DFT results

PBEsol predicts that the indium aluminum arsenide InAl2As3 (C222) (uniaxial [010] strain of +0.8%) has a longest Al bond length in the first coordination shell of 2.485 angstrom and a mean transverse strain ε_trans of -0.273 %.
r2SCAN gives Pb2CoZnO4 (P4/mmm) (remark: doubtful: it includes the strain energy of another functional's geometry) an enthalpy of formation of -1.02 eV/atom.
PBEsol predicts that lead titanate (Amm2) has a mass density of 8.151 g/cc, an avg. NN distance r_NN of 1.988 angstrom, an a of 3.892 angstrom, a lattice parameter b of 5.586 angstrom, a length of lattice vector c of 5.680 angstrom and a mean distance d_avg of the 6 nearest atoms from the Ti site of 1.988 angstrom. In experiments on PbTiO3 (tetragonal, P4mm), the density is 7.999 g/cm³ (single crystal).
PW91 gives Hg2TeS (Fmmm) (4 GPa) a density of states N(E) averaged over approximately E_F ± 0.2 eV of 0.433 states/eV per atom.
Stillinger-Weber (force field) predicts that 36R-ZnS (R3m) has an atomic volume of 19.7 Å³ per atom. In the lab, ZnS (8-layer polytype, P63mc) shows a volume of 19.71 Å³/atom (diffraction).
r2SCAN gives Sn6S3SeTe2 (C2/m) (constrained to the Pb6S3SeTe2 lattice) an avg. NN distance r_NN of 2.856 angstrom and a mean distance d_avg of the 6 nearest atoms from the Sn site of 3.104 angstrom.
PBE predicts that K2AgF4 (C2/m) has a density of states N(E) averaged over approximately E_F ± 0.2 eV of 0.600 states/eV per atom.
HSE06 predicts that Al2PAs (R3m) has a calculated direct gap E_g,dir of 2.912 eV.
PBEsol predicts that the cesium thallium nickel fluoride Cs2TlNiF6 (Fm-3m) (5 GPa) has a net magnetic moment μ of 0.10 μB per atom.
PBE+D3(BJ) gives 2H-tin disulfide (4.5 GPa) a ΔV/V_0 of -9.703 %.
MACE-MPA-0 (machine-learned potential) gives the Cu-Au-Sn compound Cu3Au3Sn2 (P-6m2) an enthalpy of formation of 0.00 eV/atom.
LDA gives rhombohedral barium titanate (-1.2% (0001) biaxial strain) an effective mass of electrons of 0.67 m_0. Experiment gives BaTiO3 (P4mm) an electron mass of 6.5 m_e (n-type).